HfSSe in C2/m, No. 12 ([010]–[100] shear strain: +3.6%) was studied in rev-vdW-DF2, where its computed band gap equals 0.47 eV.
In the lab, Si3N4 (P63/m) shows a formation enthalpy of -1.226 eV/atom (powder, 298.15 K, fluorine combustion calorimetry). beta-silicon nitride in P6₃/m, No. 176 was studied in DFT (PBE), where its formation energy equals -1.10 eV per atom.
Within PBEsol+D3, Si₂CGe in Pmm2, No. 25 is found to have a density of states within about 0.2 eV of the Fermi level of 0.172 states/eV per atom and a mean Fermi velocity of 5.399 10⁵ m/s.
ZrCdH3 in Cmcm was studied in SevenNet-l3i5 (machine-learned potential), where its formation energy equals -0.13 eV per atom.